DFT results

Calculations on TaNbO5 (Cm) with DFT (PBE) yield a volume of 18.3 Å³ per atom. Calculations on MgSnSb<sub>2</sub> (Ima2, orthorhombic) with PET-OMat-S (machine-learned potential) yield a volume of 27.6 Å³ per atom. With PET-OMAD-S+D3(BJ) (machine-learned potential), we obtain for MgZnSnSe<sub>4</sub> (Aem2, orthorhombic) a volume of 24.8 Å³ per atom. Calculations on ZrNi<sub>4</sub>As<sub>2</sub> (P4<sub>2</sub>/mnm, tetragonal) with DFT (PBEsol) yield a volume of 13.0 Å³ per atom. With PET-MAD-S 1.6 (machine-learned potential), we obtain for CaGa<sub>5</sub> (F-43m, cubic) (at a pressure of 2 GPa) a volume of 19.0 Å³ per atom. Calculations on cubic SrHfO<sub>3</sub> (at a pressure of 2 GPa) with DFT (PBEsol) yield a volume of 13.8 Å³ per atom. With DFT (PBEsol), we obtain for Ta<sub>2</sub>O<sub>5</sub> (Pmmn, orthorhombic) (uniaxial strain ∥ [001]: -1.5%) a volume of 13.6 Å³ per atom. As measured, unstrained Ta2O5 (Pmmm) has a volume of 12.73 Å³/atom (diffraction). Calculations on ordered Ge<sub>0.25</sub>Sn<sub>0.75</sub> (P-4m2, tetragonal) with GFN1-xTB (tight binding) yield a volume of 31.1 Å³ per atom. With PET-MAD-S 1.6 (machine-learned potential), we obtain for LiCuCl<sub>2</sub> (R3m, rhombohedral) (at a pressure of 1.5 GPa) a volume of 19.0 Å³ per atom. Calculations on Cs<sub>3</sub>Bi (Fm-3m, cubic) with DFT-LDA yield a volume of 44.9 Å³ per atom. With DFT (PBE), we obtain for paraelectric LiNbO<sub>3</sub> (at a pressure of 20 GPa) a volume of 9.8 Å³ per atom. When LiNbO3 (R-3c) at ambient pressure is measured, the volume is 10.29 Å³/atom (diffraction). With DFT (PBE), we obtain for Mo<sub>3</sub>Pt (Pm-3m, cubic) a volume of 15.7 Å³ per atom. In experiments on Mo3Pt (Pm-3n), the volume is 15.50 Å³/atom (diffraction).